Formula & Space group & System & Method & Remark & Result & expt. \\
\hline
L12 FePt3 & Pm-3m, No. 221 & -1.6% biaxial strain in the (001) plane & PET-OMat-S (machine-learned potential) & not the ground state & minimum optical phonon frequency ω_min at the Γ point (imaginary modes negative) 99.47 cm-1 & - \\
Na3Ba3P2Sb & P-62m, No. 189 & - & PET-OMat-S (machine-learned potential) & - & G_H 20.96 GPa; Young's modulus (Voigt–Reuss–Hill average) 51.09 GPa; elastic stiffness c11 51.87 GPa; elastic stiffness c12 14.62 GPa; elastic stiffness c13 19.00 GPa; elastic stiffness c33 66.45 GPa & - \\
TiY3N4 & Pm, No. 6 & - & r2SCAN & without LO-TO splitting & highest Γ-point phonon frequency 571 cm-1 & - \\
Ga2Al2BAs5 & R3m & +0.5% biaxial strain in the (10-10) plane & PBEsol & doubtful: the gap is so narrow that the bands may be crossed or inverted & theoretical minimum direct energy gap 0.108 eV & - \\
ZnTe & F-43m & +3% shear strain between [110] and [001] & RS-DDH & - & theoretical minimum direct energy gap 2.024 eV & unstrained ZnTe (F-43m): band gap = 2.26 eV (298 K) \\
Li4CuNBrCl & Imm2, No. 44 & +0.5% biaxial strain in the (010) plane & PBEsol & without LO-TO splitting & highest Γ-point phonon frequency 764 cm-1 & - \\
Hf2Pt2Se7Te & P3m1 & - & LDA & - & atomic volume 22.2 Å^3/atom & - \\
HfTa2Nb3C6 & P4/mmm, No. 123 & - & PET-MAD-S 1.6 (machine-learned potential) & without LO-TO splitting & highest Γ-point phonon frequency 609 cm-1 & - \\
KTiO3 & C2/m, No. 12 & - & r2SCAN & without LO-TO splitting & highest Γ-point phonon frequency 902 cm-1 & - \\
CsLiTeCl6 & P312, No. 149 & at 4 GPa & revPBE0 & - & theoretical minimum direct energy gap 3.956 eV & - \\
zinc-blende BeS & - & at 3 GPa & AFQMC & - & K_0 112 GPa & BeS (F-43m) at ambient pressure: bulk modulus = 105 GPa \\
LaZrTaO6 & P42nm, No. 102 & - & r2SCAN+rVV10 & - & atomic volume 13.8 Å^3/atom & - \\
BaAgI5Br & P1, No. 1 & - & HSE06 & - & theoretical energy gap 0.00 eV & - \\
3R β-CuCNS & - & - & PBEsol & - & atomic volume 16.6 Å^3/atom & CuCNS (Pbca): volume = 16.53 Å³/atom (diffraction) \\
PdCu3 & P63/mmc, No. 194 & - & LAK & - & DOS within ~0.2 eV of E_F 0.320 states/eV per atom & - \\
La2Pd2GeAs & P-6m2, No. 187 & at 2 GPa & rVV10 & - & atomic volume 23.1 Å^3/atom & - \\
ZnCrP2O7 & P1, No. 1 & - & SevenNet-l3i5 (machine-learned potential) & - & atomic volume 11.9 Å^3/atom & - \\
1T-PtTe2 & - & - & HSE06 & - & atomic volume 25.2 Å^3/atom & volume = 24.43 Å³/atom (diffraction) \\
Ti3Ru & Fm-3m, No. 225 & - & MACE-MPA-0 (machine-learned potential) & - & enthalpy of formation -0.32 eV per atom & - \\
SrZrSO6 & P312, No. 149 & +1.2% shear strain between [11-20] and [0001] & r2SCAN & without LO-TO splitting & highest Γ-point phonon frequency 753 cm-1 & - \\
Cs2FeCdC6N6 & Fm-3m, No. 225 & at 8 GPa & BLYP & - & theoretical energy gap 4.70 eV & - \\
Zr2RuSi2 & Immm & -0.5% uniaxial strain along [001] & r2SCAN & - & minimum optical phonon frequency ω_min at the Γ point (imaginary modes negative) 151.4 cm-1 & - \\
RbHI2 & I4/mcm, No. 140 & - & sX-LDA & - & atomic volume 34.4 Å^3/atom & - \\
LiAg3TiSe4 & P-43m, No. 215 & - & LDA+U & - & theoretical energy gap 1.24 eV & - \\
CrNi4 & I4/m & on the lattice of MoNi4 & HSE06 & - & theoretical energy gap 0.00 eV & - \\
MoRh2Cu & Pmmm & - & PET-OMat-S (machine-learned potential) & - & enthalpy of formation -0.12 eV per atom & - \\
SrMgZnGa2 & I-4m2 & +0.75% biaxial strain in the (110) plane & r2SCAN & - & minimum optical phonon frequency ω_min at the Γ point (imaginary modes negative) 94.20 cm-1 & - \\
cubic KZnF3 & - & - & AFQMC & - & atomic volume 13.3 Å^3/atom & volume = 13.29 Å³/atom (diffraction) \\
Mg4RhPd & P4/mmm & - & HSE06 & - & minimum optical phonon frequency ω_min at the Γ point (imaginary modes negative) 62.71 cm-1 & - \\
Mg3Cd3Se2Te4 & P3m1, No. 156 & - & PBEsol+D3(BJ) & - & effective mass of electrons 0.11 m_0 & - \\
TlLiCd3O4 & Cm, No. 8 & - & r2SCAN+D4 & - & theoretical minimum direct energy gap 1.567 eV & - \\
TiMo2Si2C5 & P3m1 & - & r2SCAN & - & density ρ 5.005 g/cc; average distance from each atom to its closest neighbor 1.946 Å; unit cell dimension a 3.168 Å; c lattice constant 13.59 Å; average of the 4 shortest interatomic distances from the Mo site 2.023 Å & - \\